Computed values

* CdHgTe₂ [P3m1]: PET-OMAD-S (machine-learned potential) atomic volume 34.4 Å³ per atom
* LiLa₅Si₄ [Amm2]: r2SCAN+D3(BJ) (remark: doubtful: it includes the strain energy of another functional's geometry) formation enthalpy -0.60 eV/atom
* In₂AlGa₅O₁₂ [P1]: DFT-PBEsol (remark: doubtful: it includes the strain energy of another functional's geometry) formation enthalpy -1.94 eV/atom
* Mo2SeTe3 [Pmn21], sheet, 2 layers: rev-vdW-DF2 cleaving energy 0.38 J m⁻²
* Ge3Si [C2/m], neutral Si-on-Ge antisite (site 2 of 2), under +0.8% of biaxial strain in the (100) plane ({111} on the underlying cubic axes), 32-atom cell: DFT-PBEsol mean outward relaxation of the nearest neighbours around the defect -0.039 angstrom, largest host-atom relaxation distance 0.042 angstrom
* W2MoS4Se2 [Cm]: MACE-MPA-0+D3(BJ) (machine-learned potential) atomic volume 18.5 Å³ per atom
* SnSi₃C₂Ge₂ [P3m1], In_{Sn}, 1 in 4: DFT-PBEsol a-axis lattice constant 3.582 angstrom, lattice parameter c 12.16 angstrom, doped-site bond distance d_avg, averaged over the 4 nearest neighbours 2.235 angstrom, atomic volume change ΔΩ/Ω0 -0.254 %
* ZnSnO₃ (zinc metastannate) [R32], Sb_{Sn}, 1 in 8: DFT-PBE a-axis lattice constant 5.363 angstrom, lattice parameter c 14.46 angstrom, doped-site bond distance d_avg, averaged over the 6 nearest neighbours 2.056 angstrom, atomic volume change ΔΩ/Ω0 0.897 %
* CdSb (cadmium antimonide) [Pbca], (001) slab, 8.5 Å film: DFT (LDA) calculated VBM–CBM gap 0.75 eV [experiment: bulk CdSb (Pbca): band gap = 0.45 eV (300 K, quoted from Ermanis and Miller)]
* Ge₂SiN₄ [Imma], neutral V_{Ge} (4-fold site), 28-atom cell, from the pure elements: LAK (remark: doubtful: it includes the strain energy of another functional's geometry) defect formation energy 7.46 eV
* (110)-oriented HfNF surface [F-43m], 12.7 Å film: DFT-PBEsol IP 5.02 eV
* LaAlRu [Imma], neutral Al_{Ru}, under +2.25% of biaxial strain in the (001) plane (on the ordered crystal's own axes), 24-atom cell, from the pure elements: DFT-PBE defect formation energy 0.56 eV
* BiSbSeTe₂ [C2/m], atomically thin sheet, 2 layers: PBE+D3(BJ) electron affinity (EA) 4.47 eV
* Ca₃NbO₄ [Pm-3m], Na_{Ca}, 1 in 12: DFT-PBEsol a-axis lattice constant 4.611 angstrom, doped-site bond distance d_avg, averaged over the 6 nearest neighbours 2.318 angstrom, atomic volume change ΔΩ/Ω0 -0.998 %
* (110)-oriented ZrGeTe₄ surface [Cmc2₁], 11.5 Å film: HSE06@PBE calculated minimum direct energy gap 1.016 eV
* CuS₂ (copper disulfide) [Pa-3], (001) slab, 8.6 Å film: DFT (r2SCAN) nearest-neighbor distance averaged over all atoms 2.147 angstrom, vertical distance between the film's topmost and bottommost nuclei 7.014 angstrom, shortest interatomic distance 2.023 angstrom
* β-tin nitride, neutral Liᵢ, 28-atom cell, N-rich: DFT (r2SCAN) (remark: doubtful: it includes the strain energy of another functional's geometry) defect formation energy -0.83 eV
* (100)-oriented SnGeO₄ surface [I-4m2], 3.9 Å film: DFT-PBE calculated VBM–CBM gap 2.19 eV
* (010)-oriented CoPt₂Al₂ surface [Imm2], 5.6 Å film: DFT-PBE DOS near EF (about ±0.2 eV) 0.828 states/eV per atom
* Hf₂TiCN₂ [P-3m1], neutral V_{Hf}, 24-atom cell, from the pure elements: PET-OMat-S (machine-learned potential) defect formation energy 5.22 eV
* WOS [Cmmm], (100) surface, 13.8 Å film: PW91 workfunction 4.76 eV
* InSe (indium monoselenide) [Pnnm], (010) slab, 11.1 Å film: DFT-PBE (remark: doubtful: it includes the strain energy of another functional's geometry) surface formation energy 0.41 J m⁻²
* ScZr [P3m1], W_{Sc} (site 2 of 5), 5% W: DFT-PBE DOS near EF (about ±0.4 eV) 1.357 states/eV per atom
* M'-yttrium tantalate, neutral Y_{Ta}, 24-atom cell: HSE06@PBE calculated widest gap in the density of states around EF 4.081 eV, calculated E_LUMO − E_HOMO 1.749 eV, net spin magnetization integrated over the cell 2 μ_B, highest spin magnetic moment among all atomic sites 0.325 μ_B [experiment: undoped YTaO4 (P2/c): band gap = 5.1 eV (powder, absorption edge and luminescence excitation)]
* TiHf2O6 [C222]: LDA+U calculated widest gap in the density of states around EF 4.459 eV, calculated E_LUMO − E_HOMO 4.459 eV
* TiTa₃NbC₅ [R3m], Pb_{Ta} (site 3 of 3), 16.7% Pb: DFT-PBEsol a-axis lattice constant 3.149 angstrom, lattice parameter c 39.70 angstrom, doped-site bond distance d_avg, averaged over the 6 nearest neighbours 2.654 angstrom, atomic volume change ΔΩ/Ω0 5.408 %
* Ga5AlSb4As2 [C2]: DFT (r2SCAN) direction-averaged hole mass mh (harmonic mean) 0.102 m_0, formation energy referenced to the C222 phases of Ga₅AlSb₆ and Ga₅AlAs₆ 15.57 meV atom⁻¹
* WSTe [P-3m1]: rev-vdW-DF2 atomic volume 21.6 Å³ per atom
* (100)-oriented Fe₃Co₂Ni surface [Cmmm], 5.8 Å film: MACE-MPA-0 (machine-learned potential) surface formation energy 2.24 J m⁻²
* (11-20)-oriented PtAs surface [P6₃/mmc], 3.9 Å film: DFT-PBEsol surface formation energy 0.38 J m⁻²
* Al₄Te₂SeS, I_{S} in a sheet, 1 in 4: DFT-PBEsol (remark: doubtful: the k-mesh, or the interpolation on it, may be too coarse) substitution energy E_sub 1.41 eV
* PtPdSi₂ [Pmn2₁]: PET-OMAD-S (machine-learned potential) incompressibility 173 GPa